Calculated properties

AuSbH$_4$ (No. 65), under 4.5 GPa by r2SCAN+D3(BJ) (remark: doubtful: the k-mesh, or the interpolation on it, may be too coarse) -> electronic density of states near the Fermi level (within about 0.2 eV) 0.179 states/eV per atom
Zr3Mn3Bi2 (R32), spins alternating (0001) planes by AM05 -> electronic density of states near the Fermi level (within about 0.4 eV) 1.069 states/eV per atom, largest local spin magnetic moment μ$_{spin}$ 2.804 Bohr magnetons
V2W3 (C2/m), +2.4% uniaxial strain along [001] by PBEsol -> average volume per atom 14.7 Å³ per atom
Ge5STe4 (Cm) by GLLB-SC -> m$_e$* 0.25 mₑ
Zr3NbN4 (Cmmm) by r2SCAN -> electronic density of states near the Fermi level (within about 0.2 eV) 0.366 states/eV per atom
HfTiO$_4$ (No. 47), under uniaxial strain of -1.5% in the [010] direction by rSCAN -> average volume per atom 11.3 Å³ per atom
Pb$_2$TeS (No. 69), under 4 GPa by PBEsol -> a-axis lattice constant 7.470 angstrom, unit-cell edge length b 10.74 angstrom, unit cell dimension c 10.12 angstrom, ρ 9.387 g/cm3, average nearest-neighbour interatomic distance 3.008 angstrom, mean first-shell distance at the Pb site 3.250 angstrom
ScZnGe (No. 189) by PET-OMat-S (machine-learned potential) -> lowest zone-center optical phonon frequency (negative if imaginary) 80.05 cm⁻¹
SnBiSbTe$_4$, 2D sheet, under an in-plane biaxial strain of +3% by PBE0@PBE -> ionization potential (IP) 5.80 eV
HfZrO$_4$ (No. 115) by LAK (remark: doubtful: it includes the strain energy of another functional's geometry) -> E$_f$ -3.85 eV atom⁻¹
BaSrZr$_2$O$_6$ (No. 38), Amm2 symmetry before relaxation by SevenNet-l3i5 (machine-learned potential) -> average volume per atom 15.1 Å³ per atom
Sc$_2$MnBiO$_6$ (No. 146) by PBE -> E$_f$ -2.38 eV atom⁻¹
LaYGa$_2$O$_6$ (No. 155) by PBE (remark: without LO-TO splitting) -> top zone-centre optical mode 665 cm⁻¹
Al$_3$P$_2$As (No. 9) by r2SCAN+rVV10 -> computed E$_{gap}$ 1.79 eV
Mg$_3$CdZn$_2$O$_6$ (No. 8), (001) plane strained biaxially by +1.2% by PBEsol+D3 -> average volume per atom 12.6 Å³ per atom
In$_2$AlAs$_3$ (No. 156), ε = -3% along [1$\bar{1}$00], all other strain components zero by PBEsol -> average nearest-neighbour interatomic distance 2.510 angstrom, shortest In–neighbor distance in the first coordination shell 2.569 angstrom, d$_{max}$ from In to its first coordination shell 2.619 angstrom
Cd2MgS3 (P3m1), +3.6% biaxial strain in the (0001) plane, other dimensions held by PET-OMat-S (machine-learned potential) -> strain energy E$_s$ 23.38 meV/atom, average in-plane stress (tensile positive) 3.843 GPa
TaW$_5$N$_6$ (No. 8) by PBE -> average volume per atom 10.4 Å³ per atom
HfNiSi (No. 216), under uniaxial strain of +2.25% in the [001] direction by HSE06 -> computed E$_g$^dir 1.497 eV
TiVO$_4$ (No. 26), (001) plane strained biaxially by -1% by PBE -> electronic density of states near the Fermi level (within about 0.4 eV) 0.221 states/eV per atom, spin polarization P close to the Fermi level 78.07 %, largest local spin magnetic moment μ$_{spin}$ 0.998 Bohr magnetons, strain energy E$_s$ 1.925 meV/atom, average in-plane stress (tensile positive) -1.666 GPa
CsH$_2$PO$_4$ (No. 4), (001) plane strained biaxially by -0.8% by PBEsol -> average volume per atom 14.3 Å³ per atom; vs measured: unstrained CsH2PO4 (P21): volume = 14.64 Å³/atom (diffraction)
WReS2Te2 (P3m1) by LDA -> electronic density of states near the Fermi level (within about 0.2 eV) 0.522 states/eV per atom
MoS2, sheet, +1% uniaxial strain in its plane, at right angles to a shortest lattice vector by SCAN -> ionization potential (IP) 6.15 eV
HfSn$_3$S$_7$Se (No. 156) by PBE+D3(BJ) -> computed E$_g$^dir 1.216 eV